{"formula": "BaIrAl", "sg": "P4/nmm", "xc": "r2SCAN+rVV10", "computed band gap [eV]": 0.00}
{"formula": "Pb2Cd(BO3)2", "sg": "P-3", "xc": "DFT-HSE06", "computed band gap [eV]": 4.30}
{"formula": "Li2GeO3", "sg": "Cmc2_1", "observed": "optical gap 6.0 eV", "xc": "PBE0", "computed band gap [eV]": 6.45}
{"formula": "NaCN2H", "sg": "Pbcm", "xc": "DFT-r2SCAN", "computed band gap [eV]": 4.68}
{"formula": "TaO(AsO4)", "sg": "Pca21", "xc": "DD-r2SCANH with spin-orbit coupling", "computed band gap [eV]": 6.62}
{"formula": "MgZnO2", "sg": "P3121", "observed": "Mg0.5Zn0.5O (alloy): band gap 4.5 eV (film, metastable solid solution)", "xc": "DD-r2SCANH with spin-orbit coupling", "computed band gap [eV]": 5.16}
{"formula": "C15 MgCu2", "observed": "band gap 0 eV (a metal, no gap)", "xc": "DFT-PBE", "computed band gap [eV]": 0.00}
{"formula": "ThTcSi", "sg": "Pnma", "xc": "DFT-r2SCAN", "computed band gap [eV]": 0.00}
{"formula": "ZnGa2GeN4", "sg": "I-4", "observed": "ZnGa2GeN4 (alloy, P63mc): band gap 3.02 eV", "xc": "DFT-HSE06", "computed band gap [eV]": 2.87}
{"formula": "Ra3Y2O5Se", "sg": "P4/mmm", "xc": "DFT-HSE06", "computed band gap [eV]": 3.53}
{"formula": "Rb2PtAs2", "sg": "Cmcm", "xc": "DFT-HSE06", "computed band gap [eV]": 1.19}
{"formula": "NaYMgCl6", "sg": "C2", "xc": "r2SCAN+rVV10", "computed band gap [eV]": 5.65}
{"formula": "TiSnO4", "sg": "Cmmm", "xc": "DFT-HSE06", "computed band gap [eV]": 3.43}
{"formula": "Lu4Pd3", "sg": "P-3", "xc": "DFT-r2SCAN", "computed band gap [eV]": 0.00}
{"formula": "BN", "sg": "P3_112", "observed": "BN (hexagonal, P63/mmc): band gap 5.9 eV (direct)", "xc": "r2SCAN+D4", "computed band gap [eV]": 4.57}
{"formula": "ThNF", "sg": "R-3m", "observed": "band gap 3.0 eV (approximate experimental value)", "xc": "DD-r2SCANH with spin-orbit coupling", "computed band gap [eV]": 3.89}
{"formula": "In3SnI5", "sg": "P-3m1", "xc": "TASK", "computed band gap [eV]": 2.24}
{"formula": "MgPtAs", "sg": "F-43m", "xc": "DFT-r2SCAN", "computed band gap [eV]": 0.00}
{"formula": "LiZnPS4", "sg": "I-4", "observed": "band gap 3.38 eV (powder, optical gap)", "xc": "DFT-HSE06", "computed band gap [eV]": 3.80}
{"formula": "Zr3Cu4Ge4", "sg": "Immm", "xc": "DFT-r2SCAN", "computed band gap [eV]": 0.00}
{"formula": "Cs3LuAs2", "sg": "Pccm", "xc": "DFT-HSE06", "computed band gap [eV]": 1.23}
{"formula": "Cs4LiSiO4", "sg": "P-4", "xc": "DFT-PBE", "computed band gap [eV]": 0.00}
{"formula": "AlPO4", "sg": "C2/c", "observed": "AlPO4 (phase not stated): optical gap 8.1 eV", "xc": "DFT-HSE06", "computed band gap [eV]": 7.49}
{"formula": "ThGa3N", "sg": "P4/nmm", "xc": "DFT-r2SCAN", "computed band gap [eV]": 0.00}
{"formula": "AcIr3In2", "sg": "P6/mmm", "xc": "DFT-PBE", "computed band gap [eV]": 0.00}
{"formula": "CsAu4Sn3", "sg": "P4/mmm", "xc": "DFT-PBE", "computed band gap [eV]": 0.00}
{"formula": "La3AsS3", "sg": "R3c", "xc": "DFT-r2SCAN", "computed band gap [eV]": 1.19}
{"formula": "CsLiH2", "sg": "Cmce", "xc": "DFT-HSE06", "computed band gap [eV]": 4.36}
{"formula": "ZrGa2", "sg": "Cmcm", "xc": "DFT-r2SCAN", "computed band gap [eV]": 0.00}
{"formula": "MgH2F4", "sg": "Fdd2", "xc": "r2SCAN+rVV10", "computed band gap [eV]": 8.54}
{"formula": "Hf2Br6Cl", "sg": "P-1", "xc": "DFT-HSE06", "computed band gap [eV]": 1.12}
{"formula": "HgCdO2", "sg": "P6_3/mmc", "xc": "DFT-HSE06", "computed band gap [eV]": 1.93}